Computed values

We ran TASK on Sr2Si5N8 (Pmn21) (on the r2SCAN structure) and found that its computed direct band gap is 4.81 eV. When Sr2Si5N8 (Pmn21) is measured, the band gap is 4.68 eV (orthorhombic, powder, diffuse reflection spectroscopy).
When Pb<sub>5</sub>S<sub>2</sub>I<sub>6</sub> (C2/m) is calculated with HSEsol, the formation energy per atom is -0.66 eV per atom.